Formula, Symmetry, Method, Cell volume per atom [Å3/atom], experiment
Mg7Tl5, "C2/m, No. 12", r2SCAN+rVV10, 23.8, -
Ti8C2N, C2/m, r2SCAN, 13.9, -
Ga4TeSe3, "P63mc, No. 186", r2SCAN+rVV10, 25.9, -
MgHf15Ge16, "Cm, No. 8", r2SCAN, 18.2, -
GaAl3As4, P-43m, r2SCAN, 22.9, -
VMo7Br16Cl8, "Cm, No. 8", r2SCAN+U+rVV10, 28.4, -
Sr3Ga2As4, "C2/c, No. 15", r2SCAN+rVV10, 26.7, -
stannite-type Cu2CdSnS4, -, r2SCANh, 21.2, -
BaZnIn, "C2/m, No. 12", r2SCAN, 29.6, -
perovskite-type TmRh3B, -, r2SCAN, 14.2, volume 14.24 Å³/atom (diffraction)
CeRh6Ge4, "P-6m2, No. 187", r2SCAN, 15.6, -
NbNiAl, Amm2, r2SCAN, 14.1, -
Ni5Si3, P63/mcm, r2SCAN, 11.1, -
GaAlAsP, "Pmm2, No. 25", r2SCAN+rVV10, 21.4, -
CdSiN2, Pmc21, HSE06, 11.8, -
ZrNbC2, "R-3m, No. 166", r2SCAN, 12.1, -
BaHf4N6, "Cmcm, No. 63", r2SCANh, 13.5, -
Cu12VAs3S16, "R3c, No. 161", r2SCAN, 18.1, -
Sr4Mg4HgCo3(PO4)8, "P1, No. 1", r2SCANh, 11.9, -
NaIn2AsSe2, I-4m2, r2SCAN+rVV10, 29.6, -
Cd4SiS6, Cc, r2SCAN, 23.4, volume 22.78 Å³/atom (diffraction)
Mg2ScSbO6, "R3, No. 146", r2SCAN+rVV10, 10.9, -
MgRh2Te4, C2/m, r2SCAN, 26.1, -
Zn8HfTi7N16, "P1, No. 1", r2SCANh, 12.1, -
MnFe14Si, "Cmmm, No. 65", r2SCAN, 11.7, -
Fe2MoAl, "Fm-3m, No. 225", r2SCAN, 12.9, -
Mg7FeSi4O16, P-1, r2SCAN+U, 10.4, -
Cu8Hg4PdGe3Te8S8, Imm2, r2SCAN, 23.9, -
Mg2Ag6Ga, "P42/mnm, No. 136", LDA, 16.1, -
Ca3Fe3N5, P1, r2SCAN, 13.1, -
Ca6MoO8, "Fm-3m, No. 225", r2SCAN+U, 14.2, -
TcFeSi, P3m1, r2SCAN, 12.4, -